Simulation summary

phonons alone in r²SCAN, at 300 K gives Zr$_{5}$Al$_{2}$C$_{3}$ in No. 166 an electronic mean free path ℓ at T = 300 K from r²SCAN, with any spin–orbit coupling correction included of 7.9 nm and a phonon-limited electrical resistivity at 300 K (r2SCAN, including any spin-orbit correction) of 29.87 micro-ohm cm.
phonons at Γ and the response to a field (r²SCAN) predicts that Cd$_{3}$O$_{2}$S in No. 9 has a low-frequency dielectric constant used as input to AMSET of 11.7 and an effective PO phonon energy ħω_PO of 47 meV.
an independent-particle absorption spectrum (r²SCAN, shifted to HSE06's gap) predicts that K$_{3}$GaF$_{6}$ in No. 225 has a theoretical absorption onset relative to the band gap of 0.44 eV, a birefringence at a wavelength of 589 nm of 0.000 and a 589 nm refractive index of 1.40.
r²SCAN+rVV10 predicts that Sr$_{2}$CuGeSi$_{2}$ in No. 69 has a density ρ of 4.47 g/cm3, a decomposition energy ΔE$_{d}$ (compound minus competing phases) of 0 meV per atom, a cohesive energy of 4.20 eV per atom and a density of states at the Fermi level of 0.13 per eV per atom.
r²SCAN+U gives NaDyCu$_{6}$O$_{8}$ in No. 200 a density ρ of 6.79 g/cm3 and a decomposition energy ΔE$_{d}$ (compound minus competing phases) of 12 meV per atom.
r²SCAN+rVV10 predicts that La$_{2}$NiSi in No. 38 has a shear modulus of elasticity of 18 GPa and an E of 49 GPa.
r²SCAN, for the best-conducting or the mean polarisation gives Zr2SiSb3 in P-4m2 (remark: above a zero of ε1 at 0.82 eV that is too damped to count) a lowest plasmon energy ħω_p (highest-conductivity or averaged polarization) of 17.11 eV.
r2SCAN predicts that the (001) surface of orthorhombic BaSi2 in Pnma has a surface formation energy of 0.48 J m-2.
r2SCAN predicts that SrPd$_{2}$Ag$_{3}$ in No. 191 has a product λ⟨ω²⟩ of EPC constant and mean square phonon frequency of 22.4 meV² and a logarithmic average phonon frequency ω$_{log}$ in r2SCAN, including any spin-orbit correction of 9.3 meV.
a photodiode's simulation (drift-diffusion, with HSE06's gap and AMSET on r²SCAN's bands) gives SnB$_{4}$O$_{7}$ in No. 31 a product of 3 dB bandwidth and QE of 0.00 GHz and a photodiode quantum efficiency (QE) at 580 nm of 0.00 %.
r²SCAN, for the best-conducting or the mean polarisation gives Ta$_{4}$AlC$_{3}$ in No. 194 (remark: above a zero of ε1 at 1.07 eV that is too damped to count) a lowest plasmon energy ħω_p (highest-conductivity or averaged polarization) of 22.97 eV.
HSE06 gives thortveitite-type Ca$_{2}$As$_{2}$O$_{7}$ in No. 12 a theoretical VBM–CBM gap of 5.69 eV.
HSE06 gives MgCdZn$_{2}$Se$_{4}$ in No. 82 a theoretical smallest direct gap of 2.47 eV.
a fit to the RPA's screening (on r²SCAN's bands) predicts that YBiO$_{3}$ in No. 161 has a range-separation parameter μ of 1.33 Å⁻¹.
r²SCAN+rVV10 gives CoPdSb$_{2}$ in No. 164 a magnetic moment per atom of 0.00 μB per atom.
r²SCAN+rVV10 predicts that Nb$_{3}$C$_{2}$ in No. 70 has a Drude plasma frequency for E ∥ a of 2.72 eV, a b-axis plasma energy ħω_p of 3.22 eV, a Drude plasma frequency for E ∥ c of 2.20 eV and a maximum plasma frequency over all directions of 3.22 eV.
r2SCAN predicts that Ti$_{2}$Sn$_{3}$O$_{10}$ in No. 65 has an E$_{f}$ of -2.43 eV per atom.
Boltzmann equation in r²SCAN+rVV10 predicts that ZrTeSe in No. 156 (remark: relaxed again to a volume 9% larger than its try's) has a relative coherence contribution to the lattice thermal conductivity at 300 K (BTE, r2SCAN) of 0.69 % and a mean fractional phonon linewidth ⟨Γ/ω⟩ at T = 300 K from vdW-corrected r²SCAN of 1.5 %.
r²SCAN, from the optical spectrum gives Zr$_{10}$C$_{9}$ in No. 15 a Drude plasma energy ħω_p of 2.41 eV.
phonons at Γ and the response to a field (r²SCAN) gives Rb$_{2}$Te$_{3}$ in No. 62 (temperature: 600, bands: hse06, carriers: electrons, doping: 19) a low-frequency dielectric constant used as input to AMSET of 11.1 and an effective PO phonon energy ħω_PO of 11 meV.
r2SCAN predicts that CaLaSi4 in I-4m2 has a shear modulus of elasticity of 47 GPa and an E of 116 GPa.
r2SCAN gives Ti$_{3}$CrAl$_{2}$ in No. 65 an E$_{f}$ of -0.29 eV per atom.
r2SCAN predicts that Ti$_{3}$Co$_{5}$ in No. 229 has a density ρ of 7.22 g/cm3, a decomposition energy ΔE$_{d}$ (compound minus competing phases) of 64 meV per atom, a cohesive energy of 4.95 eV per atom and a density of states at the Fermi level of 0.65 per eV per atom.
HSE06 gives CdZnSeS in No. 160 a theoretical smallest direct gap of 1.63 eV. Experiment gives Cd0.5Zn0.5S0.5Se0.5 (wurtzite, P63mc) a band gap of 2.45 eV (film, 300 K, optical transmission).
r²SCAN+rVV10 gives HgSnAs2 in I-42d a phonon mean free path at which the normalized cumulative κ$_{L}$ reaches 0.5 (BTE with r2SCAN, T = 300 K) of 8.8 nm and a four-phonon contribution to the total scattering rate of heat-carrying phonons at 300 K (BTE, r2SCAN) of 39.7 %.
r2SCAN gives Cu$_{2}$FeGeSe$_{4}$ in No. 121 an incompressibility of 68 GPa.
HSE06 gives TmCuTe2 in P3m1 (remark: 4f levels left out) a theoretical smallest direct gap of 2.16 eV.
r²SCAN+U predicts that pyrochlore Lu$_{2}$V$_{2}$O$_{7}$ has a magnetic moment per atom of 0.18 μB per atom. In the lab, it shows a net moment of 0.176 μB/atom (at 5 K, by magnetisation measurements, on a polycrystal).
DD-RSH-CAM with spin-orbit coupling predicts that 1:2 ordered perovskite Ba$_{3}$MgNb$_{2}$O$_{9}$ has a theoretical VBM–CBM gap of 5.36 eV.
r2SCAN predicts that a (110)-oriented weberite-type Ba$_{2}$U$_{2}$O$_{7}$ surface has a surface formation energy of 0.85 J m-2.
r2SCAN predicts that FeZn$_{2}$ in No. 63 has a density ρ of 7.90 g/cm3, a decomposition energy ΔE$_{d}$ (compound minus competing phases) of 6 meV per atom, a cohesive energy of 2.55 eV per atom and a density of states at the Fermi level of 0.31 per eV per atom.
r²SCAN+rVV10 predicts that a (010)-oriented Sc$_{2}$SiS surface in No. 63 has a surface formation energy of 0.73 J m-2.